First-principles data

[HSE06] t-lithium iron dioxide in Pna21, no. 33: net magnetic moment μ = 0.00 μB per atom
[r2SCAN] orthorhombic Zr (zirconium) in C2221, no. 20: formation enthalpy = 0.07 eV/atom
[r2SCAN] tetragonal RhTi in P4/mmm, no. 123: average volume per atom = 14.7 Å^3/atom; vs experiment: volume 14.95 Å³/atom (diffraction)
[r2SCAN] tetragonal F11NTa2Zn2 in P4/mmm, no. 123: average volume per atom = 15.7 Å^3/atom